SrCuN (strontium copper nitride) in P63/mmc was studied in MACE-MPA-0 (machine-learned potential), where its VRH shear modulus G equals 39.91 GPa, its Hill-averaged Young's modulus equals 102.5 GPa, its elastic stiffness constant C11 equals 137.8 GPa, its elastic stiffness constant C12 equals 75.28 GPa, its elastic stiffness constant C13 equals 38.10 GPa and its elastic stiffness constant C33 equals 137.8 GPa.
Within optB88-vdW, 1T-HfSe2 is found to have a VRH shear modulus G of 22.87 GPa, a Hill-averaged Young's modulus of 56.34 GPa, an elastic stiffness constant C11 of 120.2 GPa, an elastic stiffness constant C12 of 24.90 GPa and an elastic stiffness constant C13 of 9.87 GPa.
Within PET-OMAD-S (machine-learned potential), NbWGeSi3 in Amm2 is found to have a VRH shear modulus G of 135.5 GPa, a Hill-averaged Young's modulus of 325.4 GPa, a polycrystalline Poisson's ratio ν (Hill average) of 0.201, a polycrystalline longitudinal sound velocity of 6.554 km s⁻¹, a vt (polycrystal) of 4.011 km s⁻¹ and a ΘD (elastic) of 543.8 K.
Within r2SCAN, ScTaFe2 in Fm-3m is found to have a VRH shear modulus G of 103.9 GPa, a Hill-averaged Young's modulus of 264.2 GPa, an elastic stiffness constant C11 of 387.3 GPa, an elastic stiffness constant C12 of 95.17 GPa, an elastic stiffness constant C44 of 82.49 GPa and a polycrystalline Poisson's ratio ν (Hill average) of 0.271.
CdZn5O6 (cadmium zinc oxide) in P3m1 (in the unit cell of MgZn5O6) was studied in MACE-MPA-0 (machine-learned potential), where its VRH shear modulus G equals 28.28 GPa, its Hill-averaged Young's modulus equals 80.05 GPa, its elastic stiffness constant C11 equals 197.6 GPa, its elastic stiffness constant C12 equals 138.5 GPa, its elastic stiffness constant C13 equals 130.8 GPa and its elastic stiffness constant C33 equals 222.5 GPa.
Within PBE, antifluorite SnMg2 (remark: doubtful) is found to have a VRH shear modulus G of 28.61 GPa, a Hill-averaged Young's modulus of 69.35 GPa, an elastic stiffness constant C11 of 70.51 GPa, an elastic stiffness constant C12 of 24.96 GPa, an elastic stiffness constant C44 of 33.32 GPa and a polycrystalline Poisson's ratio ν (Hill average) of 0.212. In the lab, SnMg2 (Fm-3m) shows a shear modulus of 34.2 GPa (single crystal, isotropic average of measured single-crystal elastic constants), a C11 of 82.4 GPa, a C12 of 20.8 GPa (sound velocities) and a C44 of 36.6 GPa (sound velocities).
GeTe in P63/mmc was studied in PET-OMAD-S (machine-learned potential), where its VRH shear modulus G equals 27.00 GPa, its Hill-averaged Young's modulus equals 68.42 GPa, its ΔE (vs. R3m phase) equals 67.28 meV/atom, its polycrystalline Poisson's ratio ν (Hill average) equals 0.267, its polycrystalline longitudinal sound velocity equals 3.655 km s⁻¹ and its vt (polycrystal) equals 2.061 km s⁻¹. Measurements on GeTe (R3m) find a shear modulus of 20 GPa (resonant ultrasound spectroscopy at room temperature), a Poisson's ratio of 0.27 (resonant ultrasound spectroscopy at room temperature), a longitudinal speed of sound of 2.98 km/s (polycrystal, 300 K, resonant ultrasound) and a transverse speed of sound of 1.8 km/s (polycrystal, resonant ultrasound spectroscopy). Measurements on GeTe (rhombohedral, R3m) find a Young's modulus of 58.5 GPa (ceramic, 300 K, derived from ultrasonic sound velocities).
Within PET-OMAD-S (machine-learned potential), Pd3Li intermetallic in Pm-3m is found to have a VRH shear modulus G of 53.33 GPa, a Hill-averaged Young's modulus of 142.6 GPa, an elastic stiffness constant C11 of 180.9 GPa, an elastic stiffness constant C12 of 127.5 GPa, an elastic stiffness constant C44 of 84.58 GPa and a polycrystalline Poisson's ratio ν (Hill average) of 0.337.
KLaHf2O6 in P4/mmm was studied in PBEsol+D3(BJ)-ATM, where its VRH shear modulus G equals 96.57 GPa, its Hill-averaged Young's modulus equals 245.9 GPa, its elastic stiffness constant C11 equals 348.7 GPa, its elastic stiffness constant C12 equals 69.93 GPa and its elastic stiffness constant C13 equals 102.5 GPa.
Within PBEsol, hexagonal InN is found to have a VRH shear modulus G of 53.91 GPa, a Hill-averaged Young's modulus of 143.1 GPa, an elastic stiffness constant C11 of 216.8 GPa, an elastic stiffness constant C12 of 109.5 GPa, an elastic stiffness constant C13 of 90.46 GPa and an elastic stiffness constant C33 of 225.3 GPa. In experiments on it, the C12 is 104 GPa (298 K). In experiments on InN (P63mc), the C11 is 225 GPa (film, grazing-incidence inelastic x-ray scattering), the C13 is 108 GPa (film, grazing-incidence inelastic x-ray scattering) and the C33 is 265 GPa (film, grazing-incidence inelastic x-ray scattering).
FeCoNi in Amm2 was studied in MACE-MPA-0 (machine-learned potential), where its VRH shear modulus G equals 71.86 GPa, its Hill-averaged Young's modulus equals 189.9 GPa, its polycrystalline Poisson's ratio ν (Hill average) equals 0.321, its polycrystalline longitudinal sound velocity equals 5.684 km s⁻¹, its vt (polycrystal) equals 2.918 km s⁻¹ and its ΘD (elastic) equals 432.6 K. As measured, FeCoNi (alloy, Fm-3m) has a shear modulus of 65 GPa (isotropic average from single-crystal sound velocities) and a Young's modulus of 174 GPa (isotropic average from single-crystal sound velocities). As measured, FeCoNi (Fm-3m) has a Poisson's ratio of 0.35 (polycrystal).
ordered Sn0.125Ge0.875 in P-43m was studied in PBE, where its VRH shear modulus G equals 38.78 GPa, its Hill-averaged Young's modulus equals 94.11 GPa, its elastic stiffness constant C11 equals 93.16 GPa, its elastic stiffness constant C12 equals 35.53 GPa, its elastic stiffness constant C44 equals 47.30 GPa and its polycrystalline Poisson's ratio ν (Hill average) equals 0.213.